{"compound": "Fe2CoNi", "space_group": "Pmma", "method": "EAM (force field)", "volume [Å³/atom]": 11.4}
{"compound": "NaAlF4", "space_group": "Cmcm", "method": "PBEsol", "volume [Å³/atom]": 12.0, "observed": "volume = 11.84 Å³/atom (diffraction)"}
{"compound": "GeHf2O6", "space_group": "C222", "method": "PBEsol", "volume [Å³/atom]": 22.1}
{"compound": "half-Heusler LuPtBi", "method": "LDA", "volume [Å³/atom]": 23.0}
{"compound": "ordered TiGa0.25Al0.75", "space_group": "Pmmm", "method": "MACE-MPA-0 (machine-learned potential)", "volume [Å³/atom]": 16.0}
{"compound": "Ni2Cu3Al5", "space_group": "P4/mmm", "method": "SevenNet-0 (machine-learned potential)", "remark": "doubtful: it relaxed to a cell whose proportions differ from the given one's by over 8%", "volume [Å³/atom]": 12.9}
{"compound": "CdZnSe2", "space_group": "R3m", "method": "MACE-MPA-0 (machine-learned potential)", "volume [Å³/atom]": 26.8}
{"compound": "LuNi2B2C", "space_group": "I4/mmm", "method": "PBEsol", "volume [Å³/atom]": 10.3}